Computed values

Zn₂CaP₂ (space group P-3m1), uniaxial strain ∥ [0001]: -2%
functional: RPBE+D3
CBM effective mass: 0.33 mₑ

2H delafossite silver aluminate
functional: DFT-PBEsol
CBM effective mass: 0.50 mₑ

TiSiC₂ (space group P3m1), uniaxial strain ∥ [11-20]: +0.75%
functional: DFT-PBEsol
ν_VRH: 0.308
vL (polycrystal): 8.797 km s⁻¹
polycrystalline transverse sound velocity: 4.635 km s⁻¹
Debye temperature from elastic constants: 683.7 K

SnCu₂Ag (space group P-6m2)
functional: PET-OMat-S (machine-learned potential)
remark: without LO-TO splitting
highest-frequency Γ mode without LO–TO splitting: 229 1/cm

Al₆P₅N (space group P31m)
functional: DFT-PBEsol
orientationally averaged electronic relative permittivity εr,∞: 8.447
average lattice thermal conductivity at 300 K: 42.60 W/m-K
lattice thermal conductivity κ⊥ (normal to c) at 300 K: 43.48 W/m-K
κL along the c axis at 300 K: 40.86 W/m-K
orientation-averaged phonon thermal conductivity at 300 K for isotopically pure material: 42.60 W/m-K
isotropically averaged refractive index n(λ → ∞): 2.906

Sr4Te3O (space group Pm-3m)
functional: DFT-PBEsol
remark: doubtful: the cell and its end members may not have kept one structure
ΔH_mix relative to SrO (Fm-3m) and SrTe (Fm-3m): 357.7 meV/atom

D03 Mg₃La
functional: DFT-PBEsol
remark: without LO-TO splitting
highest-frequency Γ mode without LO–TO splitting: 230 1/cm

ordered Mg₀.₅Zn₀.₅O (space group P4/mmm), (001) in-plane biaxial strain of +1.2%
functional: GW (G0W0 from PBE)
calculated lowest direct band-gap energy E_dir: 4.447 eV
lab value: Mg0.5Zn0.5O (alloy, P63mc): band gap 4.5 eV (film)

rock-salt ZrN (space group Fm-3m), -2.25% biaxial strain in the (001) plane
functional: PET-OMat-S (machine-learned potential)
volume: 12 Å³ per atom
lab value: unstrained ZrN (Fm-3m): volume 11.99 Å³/atom (diffraction)

NbRuGa2 (space group I-4m2), on the lattice of NbRuAl2
functional: DFT-PBEsol
near-Fermi-level density of states (DOS, window half-width ≈ 0.2 eV): 0.559 states/eV per atom
average electron speed at the Fermi level: 3.627 10⁵ m/s

fluorite-type Ga₂Pt (space group Fm-3m)
functional: DFT-PBE
bulk modulus B: 109 GPa

SiGe (space group Pmma), -0.5% biaxial strain in the (001) plane
functional: Tersoff (force field)
ΔE vs. the undeformed cell: 0.505 meV/atom
average in-plane stress (tensile positive): -0.764 GPa

Mo₃HfN₄ (space group P-6m2)
functional: DFT (r2SCAN)
calculated bandgap energy: 0.0 eV

Ni₂LaSi₂ (space group I4/mmm)
functional: DFT (r2SCAN)
volume: 16 Å³ per atom

Rb (space group Im-3m), +1.6% biaxial strain in the (001) plane
functional: DFT (LDA)
remark: doubtful: the k-mesh, or the interpolation on it, may be too coarse
ΔE vs. the undeformed cell: -0.757 meV/atom
average in-plane stress (tensile positive): -0.026 GPa

AlWTiC (space group P-6m2), cell parameters taken from HfWAlC
functional: DFT-PBEsol
remark: doubtful: the k-mesh, or the interpolation on it, may be too coarse
λe-ph: 0.516

InAlN2 (space group P3m1)
functional: WC
CBM effective mass: 0.14 mₑ

BiCoTi (space group F-43m)
functional: DFT (r2SCAN)
CBM effective mass: 1.95 mₑ

CdTi₃C (space group Pm-3m)
functional: DFT (LDA)
ν_VRH: 0.231
vL (polycrystal): 7.178 km s⁻¹
polycrystalline transverse sound velocity: 4.244 km s⁻¹
Debye temperature from elastic constants: 575.8 K

GaBP₂ (space group P3m1)
functional: SevenNet-l3i5 (machine-learned potential)
volume: 16 Å³ per atom

molybdenum phosphide (MoP) (space group P-6m2), pressurized to 4 GPa
functional: DFT-PBE
volume: 14 Å³ per atom
lab value: MoP (P-6m2) at ambient pressure: volume 14.35 Å³/atom (diffraction)

NiLiBC (space group P4/nmm)
functional: MACE-MPA-0 (machine-learned potential)
formation enthalpy: 0.4 eV atom⁻¹

ordered K₀.₅Li₀.₅I (space group P4/mmm)
functional: PET-OMAD-S (machine-learned potential)
remark: doubtful: the cell and its end members may not have kept one structure
ΔH_mix relative to KI (Fm-3m) and LiI (Fm-3m): 100.9 meV/atom

Hf₂Ge (space group I4/mcm), (001) in-plane biaxial strain of +2.4%
functional: DFT-PBEsol
remark: doubtful
ρ(300 K): 29 micro-ohm cm
lab value: unstrained Hf2Ge (I4/mcm): resistivity 40 μΩ cm (polycrystal, 293 K, four-probe)

BeTe (space group F-43m), at 2 GPa
functional: DFT-PBEsol
orientationally averaged electronic relative permittivity εr,∞: 7.683
isotropically averaged refractive index n(λ → ∞): 2.772
birefringence n∥ − n⊥ relative to the optic axis: 0.000
lab value: BeTe (F-43m) at ambient pressure: refractive index 2.65 (at 589 nm); BeTe (zinc blende, F-43m) at ambient pressure: electronic permittivity 7 (298 K, infrared reflection)

wurtzite zinc oxide (space group P6₃mc), (0001) in-plane biaxial strain of +2.4%
functional: GLLB-SC
CBM effective mass: 0.23 mₑ
lab value: unstrained ZnO (P63mc): electron mass 0.3 m_e

half-Heusler MgPtSb (space group F-43m)
functional: DFT-PBEsol
bulk modulus B: 102 GPa

BSb (space group F-43m)
functional: DFT (LDA)
remark: doubtful: the k-points may have missed a band edge, or a crossing of bands
CBM effective mass: 0.35 mₑ

ordered Ga₀.₅Al₀.₅N (space group P4/mmm), uniaxial strain ∥ [110]: -1.5%
functional: DFT-PBEsol
bulk modulus B: 255 GPa

YRh3Al (space group Pm-3m)
functional: PET-OMAD-S (machine-learned potential)
Voigt–Reuss–Hill shear modulus: 40.37 GPa
E_VRH: 110.1 GPa
c11: 294.9 GPa
c12: 53.29 GPa
c44: 15.17 GPa
ν_VRH: 0.363

magnesium germanium nitride (MgGeN₂) (space group P3m1), (0001) in-plane biaxial strain of +1.5%
functional: DFT (r2SCAN)
volume: 12 Å³ per atom

half-Heusler lithium zinc arsenide (space group F-43m), (001) in-plane biaxial strain of -3%
functional: DFT-PBEsol
volume: 16 Å³ per atom